CoAsTe(001) [P2_13], 14.8 Å film by r2SCAN meta-GGA => electron affinity 4.62 eV
germanium(II) sulfide (GeS) [R3m], (11-20) facet, 9.4 Å film by DFT-LDA => electron affinity 4.15 eV; vs experiment: GeS (Pnma): electron affinity 4.11 eV (photoemission ionisation energy minus band gap)
ordered InP0.8Sb0.2(010) [Cm], 8.5 Å film by r2SCAN meta-GGA => electron affinity 3.79 eV
IrTaO4(100) [C2/m], 11.9 Å film by sX-LDA => electron affinity 5.56 eV
In2SnS [I-42d], (110) surface, 4.4 Å film by MS0 => electron affinity 3.61 eV
Ag2CaGeF8(010) [Cmmm], 7.6 Å film by HSE06 hybrid DFT => electron affinity 3.64 eV
CdK2SbH(100) [P2_1/m], 14.1 Å film by GGA-PBEsol => electron affinity 1.23 eV
MnCoY2O6(010) [P2_1/c], 11.1 Å film by r2SCAN+rVV10 => electron affinity 4.53 eV
sodium tin tribromide (NaSnBr3), freestanding sheet by DFT-LDA => electron affinity 4.36 eV
Bi2Se2Te [R3m], freestanding sheet, 1 layer by PBEsol+D3(BJ) (remark: doubtful) => electron affinity 4.60 eV
CaPb2O2Cl2, In substituting for Pb in a sheet, 1 in 10 by r2SCAN meta-GGA (remark: doubtful) => electron affinity 4.03 eV
TiSnO3(010) [P2_1/m], 7.5 Å film by PBEsol+U => electron affinity 3.03 eV
α-dirubidium telluride(110), 9.4 Å film by GGA-PBEsol => electron affinity 1.56 eV; vs experiment: Rb2Te (phase not stated): electron affinity 0.5 eV
MnGeCl4 [C2/m], freestanding sheet, 1 layer by HSE06 hybrid DFT => electron affinity 3.31 eV
copper(II) metavanadate (CuV2O6) [P-1], (110) facet, 9.6 Å film by WC => electron affinity 7.46 eV
ReAcMgO6(11-20) [P312], 10.5 Å film by TASK => electron affinity 4.97 eV
thallium gallium selenide (TlGaSe2) [I4/mcm], (100) facet, 11.9 Å film by DFT-LDA => electron affinity 5.33 eV
AlCdAgTe3(010) [Cm], 6.6 Å film by HSE06 hybrid DFT => electron affinity 3.87 eV
In3P2As(10-10) [P6_3mc], 3.6 Å film by GGA-PBEsol => electron affinity 3.60 eV
AlRbPH(11-20) [P6_3mc], 4.0 Å film by HLE17 => electron affinity 1.60 eV
Zn3Se2Te(100) [I-4m2], 4.1 Å film by GGA-PBEsol => electron affinity 3.33 eV
orthorhombic TlO4Cl(001) [Pnma], 11.2 Å film by r2SCAN meta-GGA => electron affinity 2.25 eV
strontium metavanadate (SrV2O6) [C2/m], (010) facet, 7.3 Å film by r2SCAN+D3(BJ) => electron affinity 3.61 eV
ordered Hf0.5Zr0.5SnS4(100) [I-4m2], 8.3 Å film by GGA-PBEsol => electron affinity 5.54 eV